- PdS [P63/mmc, hexagonal], +2% biaxial strain in the (0001) plane, other dimensions held: r²SCAN calculated band gap 0.00 eV [measured: unstrained PdS (P42/m): optical gap 1.6 eV (at an unstated temperature)]
- Ba2Ni4Zn3Ga [P-4m2], on the lattice of Ba2Au4Zn3Ga: LDA calculated band gap 0.00 eV
- Nb3O5 [P1, triclinic]: HSE06 calculated band gap 0.40 eV
- Ba3Ge4 [Immm, orthorhombic], at 3 GPa: r²SCAN calculated band gap 0.00 eV
- CdGe2O5 [P-1]: BLYP+D3(BJ) calculated band gap 1.66 eV
- NaP3O8 [C2/m, monoclinic], -3% uniaxial strain along [001], other dimensions held: DSH calculated band gap 9.33 eV
- ZnCs2Si [Cmcm, orthorhombic], -1% biaxial strain in the (001) plane: LDA calculated band gap 0.61 eV
- Ni5PdPt4 [P4/mmm, tetragonal]: r²SCAN calculated band gap 0.00 eV
- AsTe [Fm-3m, cubic], +1.2% shear strain between [001] and [110]: SCAN calculated band gap 0.00 eV
- AlZr2O [P63/mmc, hexagonal]: HISS calculated band gap 0.00 eV
- NpBr4 [I41/amd]: HSE06 (remark: doubtful) calculated band gap 1.54 eV
- Sn2Pb3Se5 [I4/mmm, tetragonal], +0.5% biaxial strain in the (001) plane: HSE06 calculated band gap 0.18 eV
- Pt3SnS8 [P-3m1, trigonal]: HSE06+D3(BJ) calculated band gap 1.18 eV
- Ag2Cu7 [P-31m, trigonal], +3% shear strain between [0001] and [1-100]: HSE06 calculated band gap 0.00 eV
- RbK2Cu3P2 [R-3m], +2.25% uniaxial strain along [11-20], other dimensions held: HSE06 calculated band gap 2.05 eV
- C4H5N3O5 [P-1, triclinic], -2.4% biaxial strain in the (001) plane: DSH calculated band gap 5.34 eV
- CoCdCsH6 [P312, trigonal], at 12 GPa: r²SCAN calculated band gap 2.35 eV
- AlHfGe [Cmcm, orthorhombic], +1.5% biaxial strain in the (001) plane: r²SCAN calculated band gap 0.00 eV
- Co4Sc3LaGe2Si2 [I4mm, tetragonal]: HSE06 calculated band gap 0.00 eV
- Zn6CuRuSr2 [C2/m, monoclinic], +3% biaxial strain in the (001) plane, other dimensions held: BEEF-vdW calculated band gap 0.00 eV
- M-type TaLuO4 [C2/c, monoclinic]: HSE06 calculated band gap 5.67 eV
- TiZrO4 [P21, monoclinic], +3.38% shear strain between [010] and [001]: r²SCAN calculated band gap 3.07 eV [measured: unstrained TiZrO4 (alloy, Pbcn): band gap 3.65 eV (diffuse reflectance at room temperature)]
- CoLiNa2H6 [P-3m1, trigonal]: PBEsol calculated band gap 1.71 eV
- C6H4ClNO [P21, monoclinic], at 1.5 GPa: M06-HF calculated band gap 9.12 eV
- Mo5Al [Cmmm, orthorhombic], +1.5% biaxial strain in the (010) plane, other dimensions held: r²SCAN calculated band gap 0.00 eV
- LaCuS2 [P63/mmc]: HSE06 calculated band gap 3.24 eV
- defect chalcopyrite HgGa2Se4 [I-4]: PBE0@PBE calculated band gap 2.41 eV [measured: band gap 1.95 eV (300 K, unpolarized, optical absorption)]
- Fe2CoPt2Ni3 [Pmmm]: AM05 calculated band gap 0.00 eV
- Mo2VTiO6 [R3, rhombohedral], +2% uniaxial strain along [0001]: HSE06 (remark: doubtful) calculated band gap 0.00 eV
- RhPt4CrP [P4/mmm, tetragonal]: r²SCAN calculated band gap 0.00 eV
- laitakarite (Bi4Se3), +2.4% uniaxial strain along [0001], other dimensions held: r2SCAN+D3(BJ) calculated band gap 0.00 eV
- Mn2BaNP [Cmcm, orthorhombic]: PBEsol (remark: not the ground state) calculated band gap 0.00 eV